Simulation summary

La1 O3 Sc1 (space group R-3c), at 2 GPa; PBE; volume 13.4 Å³/atom [measured: La1 O3 Sc1 (Pnma) at ambient pressure: volume 13.31 Å³/atom (diffraction)]
Mo1 Re1 S8 W2 (space group Pmm2), +0.75% isotropic strain within the (010) plane; GFN1-xTB (tight binding) (remark: doubtful: it relaxed to a cell whose proportions differ from the given one's by over 8%); volume 17.5 Å³/atom
Nb1 P1 (space group I41md), -3% isotropic strain within the (110) plane; PBE; volume 15.2 Å³/atom
BiNbO4 (space group Cmmm); SevenNet-l3i5 (machine-learned potential); volume 14.6 Å³/atom [measured: BiNbO4 (P-1): volume 13.55 Å³/atom (diffraction)]